Computed values

crystal  space group  system  method  remark  result  expt.
HfTaN (hafnium tantalum nitride)  Pm  -  PET-OMat-S (machine-learned potential)  without LO-TO splitting  ω_max(Γ) 565 1/cm  -
Sr2Ca2Sb2O  Imm2  -  HSE06@PBE  -  calculated E_g 1.59 eV  -
IrNi3Si4 (iridium nickel silicide)  Pm  -  DFT-LDA  -  density of states within about 0.2 eV of the Fermi energy 0.270 states/eV per atom  -
intermetallic SrZrPt4  F-43m  +0.75% (110) biaxial strain  GGA-PBEsol  -  density of states within about 0.2 eV of the Fermi energy 0.491 states/eV per atom; strain energy 1.324 meV atom⁻¹; average in-plane stress (σ_xx + σ_yy)/2 (tensile > 0) 1.451 GPa  -
SnSi7 (tin silicide)  Pm  -1.5% (001) biaxial strain  GGA-PBE  -  distance from Sn to its farthest first-shell neighbor 2.580 Å; out-of-plane strain normal to (001) 1.119 %  -
calcite-type InBO3  -  -  DFT-LDA  -  volume per atom 10.3 Å³/atom  volume = 10.36 Å³/atom (296 K, diffraction)
Ca3PbS (calcium lead sulfide)  Pm-3m  at 1 gigapascals  RPBE+D3  doubtful: differences from other cells or methods may come from unequal k-meshes, smearings or other settings  G_VRH 27.65 GPa; aggregate Young's modulus Y (VRH) 66.96 GPa; second-order elastic constant C11 93.12 GPa; second-order elastic constant C12 11.39 GPa; second-order elastic constant C44 21.18 GPa; Poisson's ratio (Hill) 0.211  -
intermetallic Pd3Cu  Cmmm  -  GGA-PBEsol  -  ρ_calc 11.48 g/cm³; average nearest-neighbor distance ⟨d_NN⟩ 2.673 Å; lattice parameter a 5.347 Å; lattice parameter b 7.640 Å; lattice constant c 2.710 Å; avg. NN distance at the Pd site (12 neighbors) 2.695 Å  -
LiVS2  C2/m  -  r²SCAN  -  highest spin moment of any atom 1.747 μB  -
YGaAlN3 (yttrium gallium aluminum nitride)  Imm2  +2.4% (001) biaxial strain  PET-OMat-S (machine-learned potential)  -  strain energy 15.67 meV atom⁻¹; average in-plane stress (σ_xx + σ_yy)/2 (tensile > 0) 8.984 GPa  -
SiGe2Sb4  P2_1/m  -  DFT-LDA  -  formation energy from the elements 0.34 eV per atom  -
SnZn2GeO6  R3  -  DFT-LDA  -  calculated E_g 1.00 eV  -